Formula & Symmetry & Case & Theory & Result & experiment \\
\hline
α-NaOH & Cmcm & - & GGA-PBE & a-axis length 3.436 Å; c-axis length 3.421 Å; ρ 1.971 g/cc & a = 3.404 Å (alpha, orthorhombic, 300 K, Cmcm setting, synchrotron powder X-ray diffraction, on the paper's own axes), density = 2.03 g/cm³ \\
AlGa$_2$NP$_2$ & Imm2 & - & GGA-PBEsol & a-axis length 3.614 Å; lattice constant b 3.667 Å; c-axis length 15.03 Å; ρ 4.041 g/cc; average nearest-neighbor distance 2.160 Å & - \\
Na$_2$TaVO$_6$ (sodium tantalum vanadium oxide) & Fm$\bar{3}$m & external pressure of 12 GPa & GGA-PBEsol & a-axis length 7.530 Å; ρ 5.817 g/cc; average nearest-neighbor distance 2.005 Å; avg. NN distance at the V site (6 neighbors) 1.826 Å & - \\
W3SnS5Se3 & P3m1 & -1.5% uniaxial strain along [11-20] & PBE+D3(BJ) & a-axis length 3.259 Å; c-axis length 25.27 Å; ρ 7.699 g/cc; average nearest-neighbor distance 2.496 Å; shortest W–neighbor distance in the first coordination shell 2.423 Å; maximum first-shell bond length around tungsten 2.536 Å & - \\
HfWO5 & Pm & - & GGA-PBEsol & a-axis length 3.878 Å; lattice constant b 3.792 Å; c-axis length 6.546 Å; ρ 7.717 g/cc; average nearest-neighbor distance 1.894 Å; interaxial angle β in the conventional cell 98.63 ° & - \\
TaNbO$_5$ (tantalum niobium oxide) & Pm & uniaxially strained by +3% along [001] & GGA-PBE & a-axis length 3.849 Å; lattice constant b 3.871 Å; c-axis length 7.049 Å; ρ 5.931 g/cc; average nearest-neighbor distance 1.927 Å; shortest O–neighbor distance in the first coordination shell 1.883 Å & - \\
intermetallic PtNi$_2$ & I4/mmm & - & GGA-PBE & a-axis length 2.682 Å; c-axis length 10.55 Å; ρ 13.68 g/cc; average nearest-neighbor distance 2.531 Å & - \\
AuSbTe$_2$ & R3m & (0001)-plane biaxial strain: -1.5% & GGA-PBE & a-axis length 4.169 Å; c-axis length 21.97 Å; ρ 8.648 g/cc; average nearest-neighbor distance 2.900 Å; shortest Te–neighbor distance in the first coordination shell 2.809 Å; maximum first-shell bond length around tellurium 3.352 Å & - \\
LiNdNi$_6$O$_8$ (lithium neodymium nickel oxide) & Pmm2 & - & PBE+U & a-axis length 5.664 Å; lattice constant b 5.671 Å; c-axis length 5.688 Å & - \\
WTiO4 & I-4m2 & +2% biaxial strain in the (001) plane & GGA-PBE & a-axis length 4.009 Å; c-axis length 8.639 Å; ρ 7.073 g/cc; average nearest-neighbor distance 2.007 Å; shortest W–neighbor distance in the first coordination shell 2.006 Å; maximum first-shell bond length around tungsten 2.035 Å & - \\
Cd$_4$PTe$_2$Br & Pmm2 & - & GGA-PBE & a-axis length 4.555 Å; lattice constant b 9.348 Å; c-axis length 6.396 Å; ρ 4.974 g/cc; average nearest-neighbor distance 2.657 Å & - \\
ScCu$_2$InO$_4$ (scandium copper indium oxide) & C2/m & (001)-plane biaxial strain: -2% & DFT-LDA & a-axis length 11.25 Å; lattice constant b 3.159 Å; c-axis length 5.696 Å; ρ 5.795 g/cc; average nearest-neighbor distance 1.867 Å; shortest In–neighbor distance in the first coordination shell 2.134 Å & - \\
CoPt2NiSi4 & Pm & +2% uniaxial strain along [001] & GGA-PBEsol & a-axis length 5.298 Å; lattice constant b 3.371 Å; c-axis length 5.949 Å; ρ 9.693 g/cc; average nearest-neighbor distance 2.313 Å; shortest Pt–neighbor distance in the first coordination shell 2.370 Å & - \\
GaAlN2 & R3m & -0.75% uniaxial strain along [11-20] & GGA-PBEsol & a-axis length 3.139 Å; c-axis length 15.38 Å; ρ 4.759 g/cc; average nearest-neighbor distance 1.903 Å; shortest Ga–neighbor distance in the first coordination shell 1.932 Å; maximum first-shell bond length around gallium 1.956 Å & - \\
Eu2Sn3Ge4 & Cmce & - & PBE+U & a-axis length 6.637 Å; lattice constant b 15.91 Å; c-axis length 8.819 Å & - \\
ordered Na$_{0.5}$Li$_{0.5}$NbO$_3$ & R3 & (0001)-plane biaxial strain: +3.6% & GGA-PBEsol & a-axis length 5.528 Å; c-axis length 13.57 Å; ρ 4.326 g/cc; average nearest-neighbor distance 1.972 Å; shortest Nb–neighbor distance in the first coordination shell 1.886 Å; maximum first-shell bond length around niobium 2.132 Å & - \\
HfSrSb$_2$Te$_2$ & P4mm & - & GGA-PBEsol & a-axis length 4.225 Å; c-axis length 9.280 Å; ρ 7.668 g/cc; average nearest-neighbor distance 3.044 Å; shortest Sr–neighbor distance in the first coordination shell 3.252 Å; maximum first-shell bond length around strontium 3.514 Å & - \\
ordered Hf$_{0.5}$Zr$_{0.25}$Ti$_{0.25}$N & P2/m & (001)-plane biaxial strain: -0.5% & GGA-PBEsol & a-axis length 5.418 Å; lattice constant b 3.138 Å; c-axis length 5.467 Å; ρ 10.46 g/cc; average nearest-neighbor distance 2.208 Å; shortest Ti–neighbor distance in the first coordination shell 2.203 Å & - \\
nitratine (NaNO$_3$) & - & (0001)-plane biaxial strain: +0.75% & GGA-PBEsol & a-axis length 5.151 Å; c-axis length 16.31 Å; ρ 2.260 g/cc; average nearest-neighbor distance 1.490 Å; shortest O–neighbor distance in the first coordination shell 1.261 Å; maximum first-shell bond length around oxygen 1.261 Å & unstrained NaNO3 (R-3c): a = 5.07, c = 16.822 Å; unstrained NaNO3 (soda-niter, R-3c): density = 2.261 g/cm³ \\
Cu2ZnGeTe4 & I-4 & -0.8% biaxial strain in the (001) plane & r2SCAN meta-GGA & a-axis length 5.974 Å; c-axis length 12.10 Å; ρ 5.966 g/cc; average nearest-neighbor distance 2.574 Å; shortest Zn–neighbor distance in the first coordination shell 2.632 Å; maximum first-shell bond length around zinc 2.632 Å & unstrained Cu2ZnGeTe4 (stannite, I-42m): density = 6.067 g/cm³ (300 K, X-ray) \\
GaAlNSb & R3m & - & rVV10 & a-axis length 3.206 Å; c-axis length 26.50 Å; ρ 4.909 g/cc; average nearest-neighbor distance 2.132 Å & - \\
Ga$_2$In$_4$P$_5$As & Pm & - & GGA-PBE & a-axis length 5.847 Å; lattice constant b 4.124 Å; c-axis length 12.42 Å; ρ 4.595 g/cc; average nearest-neighbor distance 2.482 Å; interaxial angle β in the conventional cell 90.06 ° & - \\
intermetallic BaAl$_4$ & I4/mmm & - & r2SCAN meta-GGA & a-axis length 4.568 Å; c-axis length 11.30 Å; ρ 3.454 g/cc; average nearest-neighbor distance 2.868 Å; shortest Ba–neighbor distance in the first coordination shell 3.501 Å; maximum first-shell bond length around barium 3.633 Å & a = 4.566, c = 11.278 Å (body-centred tetragonal BaAl4 type), density = 3.54 g/cm³ (X-ray density) \\
ScNi$_2$VO$_6$ (scandium nickel vanadium oxide) & P2$_1$/m & - & PBE+U & a-axis length 5.166 Å; lattice constant b 7.560 Å; c-axis length 5.317 Å; interaxial angle β in the conventional cell 91.20 ° & - \\
Ga4Te2SeS & P3m1 & +2.4% biaxial strain in the (0001) plane & PBE+D3(BJ) & a-axis length 3.996 Å; c-axis length 15.72 Å; ρ 4.929 g/cc; average nearest-neighbor distance 2.514 Å; shortest S–neighbor distance in the first coordination shell 2.466 Å; maximum first-shell bond length around sulfur 2.466 Å & - \\
half-Heusler SnCuMg & - & - & GGA-PBEsol & a-axis length 6.156 Å; ρ 5.881 g/cc; average nearest-neighbor distance 2.666 Å & a = 6.26 Å (CaF2 type) \\
InGaO$_3$ (indium gallium oxide) & R3c & - & GGA-PBE & a-axis length 5.330 Å; c-axis length 14.04 Å; ρ 6.705 g/cc; average nearest-neighbor distance 2.001 Å; shortest O–neighbor distance in the first coordination shell 1.965 Å; maximum first-shell bond length around oxygen 2.270 Å & - \\
ZnCd$_2$SSe$_2$ & Cm & (100)-plane biaxial strain: -2% & r2SCAN meta-GGA & a-axis length 15.62 Å; lattice constant b 4.064 Å; c-axis length 9.813 Å; ρ 5.290 g/cc; average nearest-neighbor distance 2.489 Å; shortest S–neighbor distance in the first coordination shell 2.377 Å & - \\
intermetallic CoCuAl & Pm & external pressure of 7.5 GPa & GGA-PBE & a-axis length 4.684 Å; lattice constant b 4.829 Å; c-axis length 6.319 Å; ρ 7.020 g/cc; average nearest-neighbor distance 2.364 Å; shortest Al–neighbor distance in the first coordination shell 2.308 Å & - \\
ordered Hf$_{0.5}$Ti$_{0.5}$O$_2$ & I$\bar{4}$m2 & external pressure of 10 GPa & DFT-LDA & a-axis length 3.819 Å; c-axis length 9.651 Å; ρ 6.850 g/cc; average nearest-neighbor distance 1.935 Å; shortest O–neighbor distance in the first coordination shell 1.923 Å; maximum first-shell bond length around oxygen 2.099 Å & Hf0.5Ti0.5O2 (Pbcn) at ambient pressure: density = 7.21 g/cm³ \\
ordered Hf$_{0.5}$Ti$_{1.5}$N & Amm2 & uniaxially strained by +1% along [010] & GGA-PBEsol & a-axis length 3.060 Å; lattice constant b 7.020 Å; c-axis length 7.196 Å; ρ 7.523 g/cc; average nearest-neighbor distance 2.090 Å; shortest N–neighbor distance in the first coordination shell 2.067 Å & - \\
ordered Ta$_{0.75}$Nb$_{0.25}$NO & Cm & (100)-plane biaxial strain: -3% & r2SCAN meta-GGA & a-axis length 13.36 Å; lattice constant b 3.747 Å; c-axis length 6.539 Å; ρ 7.956 g/cc; average nearest-neighbor distance 1.928 Å; shortest Nb–neighbor distance in the first coordination shell 1.904 Å & - \\